First-principles data

## half-Heusler NiScSb
HSE06 results
theoretical bandgap energy: 0.40 eV
experiment: band gap = 0.38 eV (Arrhenius fit of resistivity)

## BiSrO2Cl (Cmcm, #63)
r²SCAN results
modulus of elasticity in shear: 18 GPa
tensile modulus: 48 GPa

## NiZnGe2O6 (R3, #146)
HSE06 results
theoretical bandgap energy: 4.53 eV

## Ba4P3 (Pbam, #55)
r2SCAN+rVV10 results
bulk modulus B: 35 GPa